formula  space group  case  lab value  method  average volume per atom [Å³ per atom]
tetragonal CsKRb2Na4Te4  I4mm  -  -  MACE-MPA-0 (machine-learned potential)  38
rhombohedral Zr6CN5  R32  -  -  DFT (PBEsol)  12
monoclinic SiO2  Cc  biaxial ε∥ = +1.6%, (010) plane  unstrained SiO2 (Cc): volume = 14.65 Å³/atom (diffraction)  DFT (PBEsol)  16
TiS2  P42/mnm  at 6 GPa  TiS2 (C2/m) at ambient pressure: volume = 39.12 Å³/atom (diffraction)  DFT (PBEsol)  18
orthorhombic Pb2CdSSe2  Imm2  -  -  hybrid DFT (HSE06)  26
rhombohedral Ba3Sc4O9  R-3m  -  -  DFT (PBEsol)  14
tetragonal BaSr2Zn  P4mm  -  -  DFT (PBEsol)  41
tetragonal ZnCdGe2As4  I-4  -  -  DFT (PBEsol)  24
tetragonal Sc2Zn  I4/mmm  -  -  PET-OMAD-S (machine-learned potential)  20
tetragonal SiC  P42/mnm  -  SiC (51-layer polytype, R3m): volume = 10.34 Å³/atom (diffraction)  PET-MAD-S 1.6 (machine-learned potential)  11
Cd3ZnS2Te2  P3m1  at 1.5 GPa  -  optB88-vdW+U  28
orthorhombic In3AlN2P2  Amm2  -  -  HISS  18
TlPF6  R-3m  -  TlPF6 (Pa-3): volume = 15.64 Å³/atom (diffraction)  PET-OMat-S (machine-learned potential)  16
orthorhombic HfIrPtAu  Pmmm  -  -  hybrid DFT (HSE06)  16
orthorhombic Ta2NbV3Mn6  Cmmm  biaxial ε∥ = +3%, (010) plane  -  HSE12  13
orthorhombic V2TaSn  Cmcm  -  -  DFT (PBEsol)  16
trigonal InSnSb  P3m1  -  -  DFT (PBEsol)  28
ZrTiSi  P-62m  -  -  BLYP  18
YZnNS  R-3m  -  -  HSE06+D3(BJ)  17
tetragonal Mn2AlPb  I4mm  -  -  HSE12s  17
tetragonal BeCN2  I-4m2  -  -  DFT (PBEsol)  9
chalcopyrite MgSiP2  I-42d  under uniaxial strain of +3% in the [100] direction  unstrained MgSiP2 (I-42d): volume = 20.65 Å³/atom (diffraction)  DFT (r2SCAN)  21
YAlV2O8  I-4  -  -  r2SCAN+D3(BJ)-ATM  10
stannite-type Cu2HgGeS4  -  -  volume = 19.84 Å³/atom (diffraction)  PET-OMat-S (machine-learned potential)  20
rhombohedral W3N2  R-3m  -  -  r2SCAN+rVV10  11
tetragonal GeSi2  I41/amd  biaxial ε∥ = +0.8%, (001) plane  -  DFT (r2SCAN)  21
tetragonal SrMgSb  I4/mmm  -  -  hybrid DFT (HSE06)  30
10H-ZnS  P63mc  +1.5% biaxial strain in the (11-20) plane  unstrained ZnS (10-layer polytype, P63mc): volume = 19.76 Å³/atom (diffraction)  Stillinger-Weber (force field)  20
TaPt2S3Se3  P3m1  -1.6% uniaxial strain along [1-100]  -  HSE06+D3(BJ)  19
orthorhombic Ta3WSi2  Fmm2  -  -  HSE12s  16
monoclinic CaMg3H4N4  P2  -  -  TM  10
hexagonal delafossite ScCuO2  -  under uniaxial strain of -1% in the [0001] direction  unstrained ScCuO2 (P63/mmc): volume = 12.74 Å³/atom (290 K, diffraction)  PET-OMat-S+D3(BJ) (machine-learned potential)  13